r2SCANh run on GdMn8O48Se8Sr7 [P1] finished: r2SCANh band gap = 1.56 eV
r2SCANh run on Mn8VSi15O40 [P-1] finished: r2SCANh band gap = 2.31 eV
r2SCANh run on FeAl8Mo7O24 [Pm] finished: r2SCANh band gap = 0.91 eV
r2SCANh run on Gd8O32Ta7W [C2] finished: r2SCANh band gap = 1.78 eV
r2SCANh run on chromium orthovanadate-III finished: r2SCANh band gap = 3.26 eV, difference between the direct and fundamental band gaps (r2SCANh) = 0.24 eV [experimental value: band gap 2.62 eV (orthorhombic CrVO4-type (phase III), powder, 300 K, optical absorption)]